DFT results

1. ordered Al0.5Ga0.5N (#156), under uniaxial strain of +2.4% in the [0001] direction: PBEsol lowest optical phonon frequency at Γ (imaginary shown as negative) 179.5 cm^-1, average electronic part of the relative permittivity 5.202, long-wavelength index of refraction (isotropic average) 2.281, ne − no 0.062; vs measured: Al0.5Ga0.5N (alloy, P63mc): electronic permittivity 4.4 (film, in the basal plane, infrared ellipsometry)